Calculated properties

Calculations on AgAl4 [R-3m] (-2% uniaxial strain along [11-20]) with PBEsol yield a lowest optical phonon at the zone centre (negative if imaginary) of 72.08 cm⁻¹.
With MACE-MPA-0 (machine-learned potential), we obtain for SnNbTiHf [P4mm, No. 99] a lowest optical phonon at the zone centre (negative if imaginary) of 97.91 cm⁻¹.
Calculations on Y3SeP2 [Immm, No. 71] with PET-OMat-S (machine-learned potential) yield a lowest optical phonon at the zone centre (negative if imaginary) of 103.5 cm⁻¹.
With r²SCAN, we obtain for LaPdGaSi [R3m] a resistivity at 300 K of 26.0 μΩ cm.
Calculations on Bi2CsF7 [Cmmm, No. 65] (at 2.5 GPa) with r²SCAN yield a longest distance from Bi to its first shell of neighbours of 2.325 Å and a change in volume of -4.324 %.
With r²SCAN, we obtain for AlNiGe [P4/nmm, No. 129] a lattice constant a of 3.948 Å, a lattice constant c of 5.495 Å, a density of 6.138 g/cm³ and a mean distance to the nearest neighbour of 2.471 Å.
Calculations on CdSe [R3m] with optB86b-vdW yield a calculated smallest direct gap of 0.462 eV. As measured, CdSe (wurtzite, P63mc) has a band gap of 1.75 eV (300 K).
With LDA, we obtain for open-framework Si (Si24) [Cmcm, No. 63] (-0.5% biaxial strain in the (010) plane) (remark: without LO-TO splitting) a highest zone-center phonon frequency of 538 cm⁻¹. Experimentally, unstrained Si (diamond cubic, Fd-3m) has a highest zone-centre phonon of 520 cm⁻¹ (single crystal, micro-Raman).
With LDA, we obtain for ordered Sn0.4Ge0.6S0.4Se0.6 [R3m, No. 160] (at 2 GPa) a volume of 21.3 Å³ per atom.
Calculations on GeAsSe [Pnna, No. 52] (-3% biaxial strain in the (001) plane) with PET-MAD-S 1.6+D3(BJ) (machine-learned potential) yield a lowest optical phonon at the zone centre (negative if imaginary) of 22.63 cm⁻¹.
Calculations on ordered WIn0.5Ga0.5O4 [Imm2, No. 44] (at 3 GPa) with LAK yield a density of states within about 0.4 eV of the Fermi level of 0.439 states/eV per atom.
Calculations on MoNbSi4C6 [Pmm2, No. 25] with SCAN (remark: doubtful: it includes the strain energy of another functional's geometry) yield a formation energy of -0.01 eV per atom.